Calculated properties

compound  space group  system  theory  remark  result  experimental value
Na2Mn2Si2O7  C2  -  r2SCAN  -  volume 13 Å³/atom  Na2Mn2Si2O7 (P21/c): volume = 12.86 Å³/atom (diffraction)
thorium boride (ThB6)  No. 221  non-spin-polarized  r2SCAN  -  energy of formation -0.5 eV/atom  ThB6 (cubic, D2_1 type, Pm-3m): formation enthalpy = -66 kcal/mol, or -0.409 eV/atom (298 K)
sodium magnesium aluminum fluoride (NaMgAlF6)  No. 82  -  r2SCAN  -  density 3.02 g/cm³; energy above competing phases 12 meV/atom; cohesive energy 4.97 eV/atom  -
cesium lithium tin germanide (CsLi2Sn2Ge2)  No. 166  -  r2SCAN  -  energy of formation -0.2 eV/atom  -
LiAg2F6  Pc  -  r2SCAN  -  net moment 0.0 μB/atom  -
strontium bismuth nitride (Sr3BiN)  No. 221  -  r2SCAN  -  density 5.66 g/cm³; cohesive energy 3.56 eV/atom  -
C2H2N3Cl  No. 36  -  r2SCAN+D4  -  volume 13 Å³/atom  -
O2SY2  No. 62  -  HSE06  -  theoretical least direct gap 3.83 eV  -
lithium copper aluminum sulfide (LiCuAl2S4)  No. 7  -  PBE  -  energy of formation -1.1 eV/atom  -
vanadium nickel germanide (V2Ni7Ge)  No. 12  -  r2SCAN  -  net moment 0.0 μB/atom  -
beta-ClNZr  -  -  r2SCAN  -  energy of formation -2.1 eV/atom  -
Ge2Mn5P  No. 63  -  r2SCAN  -  energy of formation -0.3 eV/atom  -
cesium rubidium oxide (CsRbO)  No. 216  -  HSE06  -  theoretical least direct gap 3.45 eV  -
La(OH)3·H2O  No. 4  -  r2SCAN+D4  -  energy of formation -1.8 eV/atom  -
intermetallic CrNiRh  No. 63  -  r2SCAN  -  density 9.23 g/cm³; energy above competing phases 195 meV/atom; cohesive energy 4.43 eV/atom; states at Fermi level 1.28 per eV per atom  -
magnesium zirconium sulfide (Mg7Zr2S11)  No. 12  -  r2SCAN+rVV10  -  energy of formation -1.7 eV/atom  -
lithium chromium fluoride (Li3CrF6)  No. 14  -  r2SCAN+rVV10  -  volume 9 Å³/atom  -
erbium aluminum fluoride (ErAlF6)  No. 74  -  PBE  4f levels left out  theoretical least direct gap 7.57 eV  -
cesium rubidium ruthenium oxide (Cs2Rb2RuO4)  No. 12  -  r2SCAN  -  density 4.88 g/cm³; cohesive energy 3.64 eV/atom  -
thallium tin fluoride (TlSnF3)  No. 7  -  r2SCAN+rVV10  -  shear modulus 5 GPa; Young's modulus 15 GPa  -
intermetallic Ni3Pt2Sn4  No. 156  -  r2SCAN  -  theoretical band gap 0.0 eV  -
PbFCl-type ClGdO  -  -  r2SCAN+rVV10  -  volume 17 Å³/atom  -
chromium titanium oxide (CrTiO3)  No. 9  -  r2SCAN+U  -  volume 10 Å³/atom  -
AsGeSbSn2  No. 164  -  r2SCAN  -  energy of formation 0.0 eV/atom  -
Cr3K2O8Sb  No. 12  double counting: following, kelvin: 600  PBEsol+DMFT at 600 K, paramagnetic  -  paramagnet's gap by DMFT 2.5 eV; paramagnet's largest lasting local moment along one axis by DMFT 2.9 μB; largest instantaneous local moment along one axis by DMFT 3.07 μB  -
Cs3NiO2(CO3)  P-1  -  r2SCAN+U  -  density 4.17 g/cm³; energy above competing phases 23 meV/atom  -
Hf3Zr5Si8O32  C222  -  r2SCAN  -  density 5.49 g/cm³; energy above competing phases 0 meV/atom; cohesive energy 7.09 eV/atom  -
CeCl2F  No. 15  -  r2SCAN  -  theoretical band gap 1.0 eV  -
CaFeOS  No. 186  -  r2SCAN  -  density 3.51 g/cm³; energy above competing phases 44 meV/atom; cohesive energy 5.04 eV/atom  -
Zr3S4  Cmmm  -  r2SCAN  -  volume 20 Å³/atom  -
Cs3MnBr5  P63/mcm  -  r2SCAN+rVV10  -  density 4.41 g/cm³; energy above competing phases 85 meV/atom; cohesive energy 3.20 eV/atom  Cs3MnBr5 (Cs3CoCl5 type, I4/mcm): density = 3.95 g/cm³ (X-ray density, X-ray powder diffraction)
Ba3Sn2O5S2  I4/mmm  -  r2SCAN  -  volume 18 Å³/atom  -